First-principles data

compound	space group	case	theory	result	experimental value
Ni5Ru4EuSi4	I4/mcm	-	PBE+U	cell length a 8.189 angstrom; cell parameter along the c axis 11.56 angstrom	-
GeSi3	P-6m2	biaxially strained by +1.5% in the (11-20) plane	GGA-PBEsol	cell length a 3.909 angstrom; cell parameter along the c axis 12.98 angstrom; theoretical density 3.068 g/cm³; mean nearest-neighbour (NN) spacing 2.384 angstrom; minimum first-shell coordination distance d_min of Si 2.376 angstrom; first-shell Si bond distance (max.) 2.447 angstrom	-
Co2Sr3O5Cl2	I4/mmm	biaxially strained by +1% in the (001) plane	GGA-PBEsol	cell length a 3.839 angstrom; cell parameter along the c axis 23.81 angstrom; theoretical density 5.031 g/cm³; mean nearest-neighbour (NN) spacing 2.237 angstrom; minimum first-shell coordination distance d_min of Co 1.814 angstrom; first-shell Co bond distance (max.) 1.934 angstrom	unstrained Co2Sr3O5Cl2 (I4/mmm): a = 3.891, c = 23.875 Å (diffraction)
CuAu-I AlGaAs2	-	biaxially strained by +1% in the (001) plane	GGA-PBE	cell length a 4.103 angstrom; cell parameter along the c axis 5.680 angstrom; theoretical density 4.282 g/cm³; mean nearest-neighbour (NN) spacing 2.492 angstrom; minimum first-shell coordination distance d_min of Ga 2.501 angstrom; first-shell Ga bond distance (max.) 2.501 angstrom	-
PtTe	R-3m	-	rev-vdW-DF2	cell length a 3.986 angstrom; cell parameter along the c axis 20.21 angstrom; theoretical density 11.56 g/cm³; mean nearest-neighbour (NN) spacing 2.621 angstrom	a = 3.963, c = 19.983 Å (ZrCl type, monoclinic structure described in idealised rhombohedral symmetry, hexagonal axes)
δ1-MoN	-	[1-100] axis strained uniaxially by +1%	GGA-PBEsol	cell length a 2.866 angstrom; cell parameter along the c axis 2.820 angstrom; theoretical density 9.156 g/cm³; mean nearest-neighbour (NN) spacing 2.167 angstrom; minimum first-shell coordination distance d_min of Mo 2.167 angstrom; first-shell Mo bond distance (max.) 2.176 angstrom	unstrained MoN (WC type, P-6m2): a = 2.86, c = 2.804 Å; unstrained MoN (hexagonal): density = 9.18 g/cm³ (theoretical density)
Ti2LaNaO6	I-42m	under 8 GPa pressure	GGA-PBEsol	cell length a 5.324 angstrom; cell parameter along the c axis 7.717 angstrom; theoretical density 5.370 g/cm³; mean nearest-neighbour (NN) spacing 2.027 angstrom; minimum first-shell coordination distance d_min of O 1.923 angstrom; first-shell O bond distance (max.) 1.929 angstrom	-
PbB2CGe	Ima2	under 9 GPa pressure	GGA-PBEsol	cell length a 8.008 angstrom; b-axis lattice constant 6.366 angstrom; cell parameter along the c axis 5.514 angstrom; theoretical density 7.407 g/cm³; mean nearest-neighbour (NN) spacing 1.847 angstrom; minimum first-shell coordination distance d_min of Ge 1.966 angstrom	-
WMoS2Te2	Pm	+1.6% uniaxial strain along [010]	PBE+D3(BJ)	cell length a 5.984 angstrom; b-axis lattice constant 3.329 angstrom; cell parameter along the c axis 12.95 angstrom; theoretical density 7.720 g/cm³; mean nearest-neighbour (NN) spacing 2.521 angstrom; minimum first-shell coordination distance d_min of W 2.386 angstrom	-
Li2GeWSe6	R3	-	GGA-PBEsol	cell length a 6.489 angstrom; cell parameter along the c axis 17.98 angstrom; theoretical density 5.654 g/cm³; mean nearest-neighbour (NN) spacing 2.464 angstrom	-
Al2In4P3As3	P3m1	-	GGA-PBE	cell length a 4.172 angstrom; cell parameter along the c axis 20.64 angstrom; theoretical density 4.436 g/cm³; mean nearest-neighbour (NN) spacing 2.523 angstrom	-
Cd3ZnHgSeTe4	C222	-	r²SCAN	cell length a 6.398 angstrom; b-axis lattice constant 31.81 angstrom; cell parameter along the c axis 6.398 angstrom; theoretical density 6.082 g/cm³; mean nearest-neighbour (NN) spacing 2.703 angstrom	-